DFT results

Task: estimate the r2SCAN meta-GGA result for BaZnAsF (P4/nmm) (temperature: 300, carriers: electrons, doping: 19).
Answer: best-to-worst-axis S²σ ratio at 300 K from AMSET, at the electron concentration that maximizes the best-axis S²σ 146.0, ZT at optimal n-type doping (T = 300 K, assumed κL) 0.18, conduction-band deformation potential 4.1 eV, ε∞ (AMSET input) 6.9 and zero-frequency dielectric constant ε(0) given to AMSET 16.8

Task: estimate the r2SCAN+U+rVV10 result for PbMn2Cl6 (P-31m).
Answer: V/N 25.4 Å^3/atom

Task: estimate the r2SCAN meta-GGA result for Y₂GeO₅ (C2/c).
Answer: total magnetic moment per atom 0.00 Bohr magnetons per atom

Task: estimate the r2SCAN+rVV10 result for a (104)-oriented surface of Li₄HgBi₃ (P4/mmm).
Answer: work function 3.77 eV

Q: What does r2SCAN meta-GGA give for TaO(PO₄) (Pnma)?
A: The V/N is 14.6 Å^3/atom.
Measurements on TaO(PO4) (P21/c) find a volume of 14.08 Å³/atom (diffraction).

Task: estimate the r2SCAN+rVV10 result for the (11-1) surface of Sn2TeS (Pm) (remark: perhaps lowered by a distortion).
Answer: E_surf 0.29 J/m^2

Q: What does r2SCAN meta-GGA give for Ba₃In₂O₆ (I4/mmm)?
A: The lattice contribution to the thermal conductivity at 300 K, maximized over direction (Boltzmann equation, r2SCAN functional) is 2.63 W/m·K.

Q: What does r2SCAN meta-GGA give for Hf2TlC (P63/mmc)?
A: The product of bulk resistivity and electron mean free path is 21.0 10⁻¹⁶ Ω m², the best-axis resistivity scaling figure of merit ρ0 × λ is 15.4 10⁻¹⁶ Ω m², the ρλ figure of merit along the least favorable axis is 81.6 10⁻¹⁶ Ω m² and the current spin polarization (I_maj − I_min)/(I_maj + I_min) is 0.00 %.

Q: What does r2SCAN meta-GGA give for LaAg₄Si₂ (Cmmm)?
A: The V/N is 19.1 Å^3/atom.

Task: estimate the Boltzmann equation in r2SCAN+rVV10 result for BeAu₂SiTe₄ (I4̄).
Answer: coherence fraction κC/(κP + κC) at 300 K from r2SCAN BTE calculations 27.00 %, lattice thermal conductivity anisotropy ratio κ_max/κ_min at 300 K (BTE, r2SCAN) 1.31, lowest directional κL at 300 K (r2SCAN, phonon BTE) 0.33 W/m·K, mean fractional phonon linewidth ⟨Γ/ω⟩ at T = 300 K from vdW-corrected r²SCAN 8.0 % and mean κ_lat at T = 300 K obtained by solving the phonon Boltzmann equation with r2SCAN force constants 0.40 W/m·K

Q: What does r2SCAN meta-GGA give for Ag₄Ga (I4/m)?
A: The V/N is 17.0 Å^3/atom.

Q: What does r2SCAN meta-GGA give for Mn5CrO8 (C2/m)?
A: The shear elastic modulus is 52 GPa and the Young's modulus E is 140 GPa.

Q: What does Boltzmann equation in r2SCAN, with Ag's mass set to 63.5 give for AgCuZnSnSe₄ (I4̄) (temperature: 300, mass of: Ag, mass: 63.5)?
A: The coherence fraction κC/(κP + κC) at 300 K from r2SCAN BTE calculations with one element's mass modified is 4.59 %, the four-phonon contribution to the total scattering rate of heat-carrying phonons at 300 K with one element's mass modified (BTE, r2SCAN) is 25.2 %, the phonon mean free path at 50% cumulative lattice thermal conductivity at 300 K (BTE, r2SCAN, one element's mass changed) is 104.6 nm, the κph,a (300 K, r2SCAN BTE, modified mass for one atomic species) is 2.61 W/m·K, the phonon thermal conductivity along the b axis at T = 300 K from r²SCAN Boltzmann transport calculations with the mass of one atomic species modified is 2.61 W/m·K and the r²SCAN Boltzmann transport lattice thermal conductivity κ_lat along c at 300 K with an artificial mass for one element is 2.57 W/m·K.

Task: estimate the r2SCAN meta-GGA result for CaIn2O4 (Fd-3m).
Answer: total magnetic moment per atom 0.00 Bohr magnetons per atom

Q: What does r2SCANh give for Ruddlesden–Popper Ba₃Sn₂O₇?
A: The calculated smallest valence-to-conduction band separation at the same k-point is 3.88 eV, the calculated Eg (with SOC) is 3.55 eV, the crystal density is 6.87 g cm⁻³ and the signed distance to the hull of all other phases (positive above) is -1 meV/atom.

Task: estimate the G0W0@r2SCAN result for PtGe₂ (Pnnm).
Answer: G0W0 electron lifetime at 2 eV 10.5 fs, λ_IMFP of electrons at an energy of 2 eV (G0W0) 8.4 nm, λ_IMFP of electrons at an energy of 5 eV (G0W0) 2.6 nm, G0W0 hole lifetime at 2 eV 5.9 fs and hole λ_inel (2 eV, G₀W₀) 2.9 nm

Task: estimate the r2SCAN with the gap of HSE06, with independent particles result for orthorhombic CaZrO₃ (Pnma).
Answer: maximum principal long-wavelength index of refraction 1.99 and single-oscillator energy E0 9.7 eV

Task: estimate the AMSET without the carriers' screening of phonons (r2SCAN's bands fitted to HSE06's, with spin-orbit coupling) result for chalcopyrite ZnSiAs2 (I-42d).
Answer: p-type carrier mobility at 900 K computed with AMSET 71 cm²/Vs, AMSET-predicted Seebeck coefficient α at nh = 10¹⁹ cm⁻³ and T = 900 K 439 μV/K, hole drift mobility along the second-best axis at T = 900 K from AMSET 68 cm²/Vs, hole POP scattering rate at 900 K (undoped crystal) 43.3 per ps, Fröhlich scattering fraction for holes in the impurity-free crystal at 900 K 84 % and hole conductivity σp from AMSET (10¹⁹ holes/cm³, 900 K) 82 S/cm

Task: estimate the r2SCAN+U result for a (010)-oriented surface of Y₂FeCrO₆ (P2₁/c).
Answer: E_surf 1.55 J/m^2

Q: What does r2SCAN+rVV10 give for a (101)-oriented surface of tetragonal MoSi₂?
A: The E_surf is 2.62 J/m^2.

Task: estimate the r2SCAN meta-GGA result for BiZn₂VO₆ (P1̄).
Answer: lattice thermal conductivity κa at 300 K from r2SCAN BTE calculations 1.77 W/m·K, component of the lattice thermal conductivity tensor along b at 300 K (DFT-r2SCAN, BTE) 2.06 W/m·K, κph ∥ c (300 K, BTE, r2SCAN) 1.41 W/m·K, phonon MFP at 50% of cumulative κL at 300 K from the Boltzmann transport equation with r2SCAN 16.5 nm, mean κ_lat at 300 K with no phonon–isotope scattering (r2SCAN phonon BTE) 1.77 W/m·K and four-phonon scattering rate of heat-carrying phonons normalized to their total rate at 300 K (Boltzmann equation, r2SCAN functional) 19.3 %

Task: estimate the r2SCAN+rVV10 result for La3CuSnSe7 (P63).
Answer: V/N 26.2 Å^3/atom

Task: estimate the r2SCAN+rVV10 result for NiRu₃Ga₄ (Im3̄m).
Answer: total magnetic moment per atom 0.00 Bohr magnetons per atom

Q: What does r2SCAN+U give for hübnerite (MnWO₄)?
A: The E_form is -2.25 eV per atom.
As measured, it has a formation enthalpy of -1305.4 kJ/mol (298 K).

Task: estimate the r2SCAN+rVV10 result for a (011)-oriented surface of cotunnite-type ThS₂.
Answer: ionization potential (IP) 6.05 eV

Q: What does r2SCAN+rVV10 give for Pm2Se5 (Cmcm)?
A: The E_form is -1.61 eV per atom.

Q: What does r2SCAN meta-GGA give for Nb₄NiGa (P4/mcc)?
A: The total magnetic moment per atom is 0.00 Bohr magnetons per atom.

Q: What does HSE06 hybrid DFT give for RaF2 (Fm-3m)?
A: The calculated smallest valence-to-conduction band separation at the same k-point is 8.08 eV.

Q: What does r2SCAN meta-GGA give for Nb₃BeC (Cmcm)?
A: The ρ(300 K) for 8 nm × 8 nm wire (r2SCAN, SOC-corrected where applicable) is 21.5 micro-ohm cm, the Drude momentum relaxation time of electrons at 300 K in r2SCAN, with any spin-orbit coupling correction included is 11.5 fs, the phonon-limited resistivity at 77 K from the Ziman formula (r2SCAN, including any spin-orbit correction) is 3.36 micro-ohm cm, the unscreened plasma frequency (r2SCAN, spin-orbit corrected where applicable) is 3.87 eV, the relative increase in electron-phonon resistivity with temperature at 300 K in r²SCAN (spin-orbit correction included, if any) is 0.402 % per K and the resistivity anisotropy ρ_max/ρ_min (r2SCAN, with any spin-orbit correction) is 3.25.

Q: What does r2SCAN, for the best-conducting or the mean polarisation give for Er₃Co₂Ge₄ (C2/m) (remark: above a zero of ε1 at 1.18 eV that is too damped to count)?
A: The lowest plasmon energy for the electric field along the most conductive direction or averaged over directions is 16.47 eV.

Task: estimate the r2SCAN meta-GGA result for Ga₄C₃ (R3̄m).
Answer: E_form 0.46 eV per atom

Task: estimate the Boltzmann equation in r2SCAN+rVV10, with Cd's mass set to 24.3 result for MgCdZn₂Te₄ (I4̄2m) (temperature: 300, mass of: Cd, mass: 24.3).
Answer: coherence fraction κC/(κP + κC) at 300 K from r2SCAN BTE calculations with one element's mass modified 1.19 %, four-phonon contribution to the total scattering rate of heat-carrying phonons at 300 K with one element's mass modified (BTE, r2SCAN) 22.9 %, phonon mean free path at 50% cumulative lattice thermal conductivity at 300 K (BTE, r2SCAN, one element's mass changed) 226.7 nm, κph,a (300 K, r2SCAN BTE, modified mass for one atomic species) 10.01 W/m·K, phonon thermal conductivity along the b axis at T = 300 K from r²SCAN Boltzmann transport calculations with the mass of one atomic species modified 10.01 W/m·K and r²SCAN Boltzmann transport lattice thermal conductivity κ_lat along c at 300 K with an artificial mass for one element 8.77 W/m·K